Simulation summary

CdZnInSbTe2 (Cc) was studied in hybrid DFT (HSE06), where its theoretical least direct gap equals 1.29 eV.
Be2GeSiN4 (I-4) was studied in hybrid DFT (HSE06), where its theoretical least direct gap equals 4.83 eV.
Within hybrid DFT (HSE06), NiCs2Te2 (Pbam) is found to have a theoretical least direct gap of 2.32 eV.
When AlAs (F-43m) is measured, the smallest direct gap is 3.1 eV (300 K, at Gamma) and the band gap is 2.16 eV (approximate). wurtzite AlAs (P63mc) was studied in hybrid DFT (HSE06), where its theoretical least direct gap equals 2.54 eV and its theoretical band gap with spin-orbit coupling equals 2.28 eV.
Within HSE06+D3, AlLiP2Se6 (P-31c) is found to have a theoretical least direct gap of 2.88 eV, a density of 4.40 g/cm³ and an energy above competing phases of -73 meV/atom.
Within hybrid DFT (HSE06), In2AgCsTe4 (C2/c) is found to have a theoretical least direct gap of 1.65 eV and a theoretical band gap with spin-orbit coupling of 1.41 eV.
Au5Na3S4 (R-3m) was studied in hybrid DFT (HSE06), where its theoretical least direct gap equals 3.21 eV.
Experiment gives PdSeS (alloy, Pbca) a band gap of 0.65 eV. PdSeS (Pca21) was studied in hybrid DFT (HSE06), where its theoretical least direct gap equals 1.02 eV.
MgSb(AsF3)(BF4)2F3 (R3) was studied in rev-vdW-DF2, where its theoretical least direct gap equals 4.86 eV.
Er2O2Se (P-3m1) was studied in hybrid DFT (HSE06) (remark: 4f levels left out), where its theoretical least direct gap equals 3.22 eV and its theoretical band gap with spin-orbit coupling equals 2.97 eV.
Within r²SCANh, Bi2SrO6 (P-31m) is found to have a theoretical least direct gap of 2.86 eV, a density of 7.00 g/cm³ and an energy above competing phases of 27 meV/atom.
Sc2O2S (P-3m1) was studied in DFT (r2SCAN), where its theoretical least direct gap equals 3.31 eV.
ZnGa10Al2As2Se13 (Cm) was studied in r²SCAN+rVV10, where its theoretical least direct gap equals 1.08 eV.
CuGaSi2As4 (Pc) was studied in hybrid DFT (HSE06), where its theoretical least direct gap equals 1.28 eV, its density equals 4.79 g/cm³ and its energy above competing phases equals 9 meV/atom.
TbOCl (P4/nmm) was studied in hybrid DFT (HSE06) (remark: 4f levels left out), where its theoretical least direct gap equals 6.42 eV.
Measurements on Bi4Ti3O12 (Aea2) find a band gap of 3.33 eV (orthorhombic layered perovskite (Aurivillius), powder, UV-vis diffuse reflectance spectroscopy) and a density of 7.85 g/cm³ (orthorhombic). Bi4Ti3O12 (Aea2) was studied in hybrid DFT (HSE06), where its theoretical least direct gap equals 4.10 eV, its theoretical band gap with spin-orbit coupling equals 3.51 eV, its density equals 7.90 g/cm³ and its energy above competing phases equals 2 meV/atom.